DFT-r2SCAN predicts that thortveitite-type In₂Si₂O₇ has a Hill shear modulus of 69.46 GPa, a polycrystalline Young's modulus (Hill) of 183.6 GPa, a Poisson's ratio (Hill) of 0.322, an aggregate compressional wave velocity VP of 7.274 km/s, an aggregate shear-wave velocity VS of 3.731 km/s and a Debye temperature derived from elastic moduli of 542.9 K.

DFT-r2SCAN predicts that SrAl₂B₂O₇ in R32 has a ΔHf of -3.11 eV atom⁻¹.

DFT-r2SCAN predicts that La₃BiO₃ in C2/m has a directionally averaged hole effective mass (harmonic mean) of 0.311 m0.

N12 predicts that Ta₂RuAl₃ in R3̄m (fixed Hf₂RuAl₃ cell) has a N(E) within ~0.2 eV of EF of 0.802 states/eV per atom.

r2SCAN+D3(BJ) predicts that RbScO2 in P4/nmm (at 3 GPa) has a lowest optical phonon frequency at Γ (imaginary shown as negative) of 75.78 cm-1, an orientationally averaged electronic relative permittivity εr,∞ of 3.180, a directionally averaged long-wavelength refractive index of 1.783 and a birefringence (ne − no) of 0.066.

DFT-PBEsol gives WAl₅ in R3̄c a cell volume per atom of 15.2 Å³/atom.

HISS+SOC gives Lu₂O₂S in P3̄m1 a calculated band gap of 4.64 eV. Experimentally, it has an optical gap of 4.48 eV (at an unstated temperature, by diffuse reflectance, on a powder).

HSEsol+SOC predicts that Ag₂HgSiSeTe₃ in Cm has an electron band mass of 0.09 m0.

MACE-MPA-0 (machine-learned potential) predicts that AgAl₅ in C2/m has a bulk elastic modulus of 83 GPa.

r2SCAN+rVV10 predicts that Hg4SSe2Te in Pmm2 has a calculated band gap of 0.00 eV.

DFT-r2SCAN gives RbNaAu₄P₂ in I4̄ a lowest optical phonon frequency at Γ (imaginary shown as negative) of -44.14 cm-1.

DFT (LDA) predicts that CuSn₃O₄ in Amm2 (remark: doubtful: it includes the strain energy of another functional's geometry) has a ΔHf of -1.32 eV atom⁻¹.

AM05 predicts that AgMgRhH₆ in F4̄3m has a bulk elastic modulus of 77 GPa.

DFT (LDA) predicts that LiHfPtAl in F-43m has a calculated lowest direct bandgap of 1.871 eV.

DFT-PBEsol predicts that PbSnSSe in Cm (remark: doubtful) has an orientationally averaged electronic relative permittivity εr,∞ of 20.29 and a directionally averaged long-wavelength refractive index of 4.504.

DFT-PBEsol predicts that rock-salt ZrN in Fm3̄m (under biaxial strain of +3% in the (111) plane) has a calculated band gap of 0.00 eV. In experiments on unstrained ZrN (Fm-3m), the band gap is 0 eV (a metal, no gap).

DFT-r2SCAN gives AcZn2PN4 in I-42m a lowest optical phonon frequency at Γ (imaginary shown as negative) of 146.7 cm-1, an orientationally averaged electronic relative permittivity εr,∞ of 6.116, a directionally averaged long-wavelength refractive index of 2.473 and a birefringence (ne − no) of -0.102.

HSE12s predicts that Pt₉Al₂Ga in P3̄m1 has a calculated band gap of 0.00 eV.

SOGGA11-X predicts that Be₄TeO₃ in Amm2 has a calculated band gap of 2.21 eV.

DFT-PBEsol gives NaLaVO₄ in P4/nmm (-0.75% strain applied along the [001] axis) (remark: not the ground state) a cell volume per atom of 12.5 Å³/atom.

DFT-PBEsol gives InGa2P3 in Cmc21 (remark: without LO-TO splitting) a highest phonon wavenumber at q = 0 (without LO–TO splitting) of 379 cm-1.

TM gives hcp Ir a cell volume per atom of 14.1 Å³/atom. When Ir (Fm-3m) is measured, the volume is 14.15 Å³/atom (diffraction).

vdW-DF-C09 gives BaS₃ in P4̄2₁m (under biaxial strain of +0.5% in the (001) plane) an E_strain of 0.341 meV/atom and an avg. in-plane stress (+ = tension) of 0.448 GPa.

DFT-HSE06 predicts that Ti₃Zn₂Ga in P4/mmm has a ΔHf of -0.28 eV atom⁻¹.

HSE03+SOC predicts that In₂Ga₂PSbAs₂ in Pm has a calculated band gap of 0.24 eV.

DFT-r2SCAN predicts that FrRbKNaOBr2 in Imm2 has an orientationally averaged electronic relative permittivity εr,∞ of 2.800 and a directionally averaged long-wavelength refractive index of 1.673.

rSCAN gives InAl₄P₃As₂ in Imm2 (remark: doubtful) an electron band mass of 0.33 m0.

PET-OMAD-S (machine-learned potential) predicts that MgCd3S3Se in Cm has an aggregate shear-wave velocity VS of 1.873 km/s and a Debye temperature derived from elastic moduli of 215.0 K.

PET-OMAD-S (machine-learned potential) gives MgGa₃ in Pm3̄m a bulk elastic modulus of 54 GPa.

DFT-HSE06 gives β-PtO₂ in Pnnm (-4.5% strain applied along the [001] axis) a lowest optical phonon frequency at Γ (imaginary shown as negative) of 186.4 cm-1.

DFT-HSE06 gives ZrTaSnSe6 in P3m1 (remark: doubtful: it includes the strain energy of another functional's geometry) a ΔHf of -0.90 eV atom⁻¹.

DFT-r2SCAN gives Ti₂Zr₄B₃C in C2 (remark: without LO-TO splitting) a highest phonon wavenumber at q = 0 (without LO–TO splitting) of 594 cm-1.